Computed values

* HfZrN$_2$ [P$\bar{6}$m2]: WC (remark: doubtful: it includes the strain energy of another functional's geometry) energy per atom referenced to the P3m1 atomic arrangement 0.635 meV/atom
* AuGaAsCl [I212121]: PBE mean atomic volume 27.9 Å³/atom
* Cs2SnI6 [Fm-3m], -1% uniaxial strain along [111]: WC mean atomic volume 40.6 Å³/atom [lab value: unstrained Cs2SnI6 (Fm-3m): volume = 43.67 Å³/atom (293 K, diffraction)]
* WVS3Se [P3m1], on the lattice of WMoS3Se: LDA average DOS within approximately ±0.4 eV of the Fermi level 0.344 states/eV per atom, DOS spin polarization near E$_F$ -9.96 %, highest spin moment of any atom 0.601 μB